Benchmark for YCo2B2 (I4/mmm)

Lattice constant a. In the lab it is 3.561 Å (298 K). Calculations give 3.531 Å with DFT (r2SCAN), 3.511 Å with DFT-PBEsol and 3.546 Å with DFT-PBE.

Lattice constant c. Experiment gives 9.33 Å (diffraction). Calculations give 9.422 Å with DFT-PBE, 9.424 Å with DFT (r2SCAN) and 9.267 Å with DFT-PBEsol.

Volume. In the lab it is 11.84 Å³/atom (diffraction). Calculations give 11.75 Å³/atom with DFT (r2SCAN), 11.42 Å³/atom with DFT-PBEsol, 11.64 Å³/atom with r2SCAN+rVV10, 11.49 Å³/atom with WC, 11.86 Å³/atom with DFT-PBE, 11.14 Å³/atom with DFT (LDA), 11.44 Å³/atom with PET-OMAD-S (machine-learned potential), 11.86 Å³/atom with PET-OMat-S (machine-learned potential) and 11.84 Å³/atom with the RPA on the volume (on r2SCAN's orbitals).